crystal & symmetry & system & theory & remark & result & measured \\
\hline
β-magnesium chloride & - & Au substitutional on Mg, site fraction 1/9 & r2SCAN+rVV10 & - & net spin moment of the cell 1 μB; largest spin moment on one atom 0.466 μB & - \\
Ca$_{3}$Ag$_{3}$AsP$_{2}$ & P$\bar{6}$2m & - & WC & doubtful: it includes the strain energy of another functional's geometry & energy of mixing from CaAgP and CaAgAs in the P-62m structure -1.044 meV/atom & - \\
ordered Sb$_{2}$Se$_{1.5}$Te$_{1.5}$ & Pm & nanosheet, number of layers: 1 & PBE+D3(BJ) & doubtful & ionization energy 5.4 eV & - \\
As4S2Se2Br3Cl & Pm & - & PBE+D3(BJ) & doubtful & hole mass (harmonic mean over directions) 1.775 m_e & - \\
ordered PbS$_{0.6}$Se$_{0.4}$(11$\bar{2}$0) surface & R$\bar{3}$m & 4.2 Å thick film & r2SCAN & - & surface energy 0.2 J/m² & - \\
ordered Sn$_{0.25}$Ge$_{0.75}$Te(010) surface & Cm & 8.4 Å thick film & PBEsol & - & electron affinity 4.1 eV & - \\
TiGeSi(100) surface & Fdd2 & 4.9 Å thick film & LDA & - & work function 4.9 eV & - \\
wurtzite gallium arsenide(11$\bar{2}$0) surface & P6$_{3}$mc & 12.0 Å thick film & HSE06@PBE & - & ionization energy 5.4 eV & GaAs (phase not stated): ionisation energy 5.47 eV (photothreshold) \\
intermetallic NaIn & Pm$\bar{3}$m & - & LAK & - & volume 27 Å³ per atom & NaIn (Fd-3m): volume 24.63 Å³/atom (diffraction) \\
intermetallic Ag$_{5}$CuSn$_{2}$ & P2$_{1}$/m & - & r2SCAN & doubtful & density of states within about 0.4 eV of the Fermi level 0.234 states/eV per atom & - \\
In$_{6}$N$_{5}$P & Cm & Pb substitutional on In (site 4 of 6), site fraction 1/18 & PBE & - & calculated gap between filled and empty levels 0.000 eV & - \\
TaS2 & - & Fe substituting for Ta in a sheet, 1 in 12 & r2SCAN & doubtful: it includes the strain energy of another functional's geometry & substitution energy 2.2 eV & - \\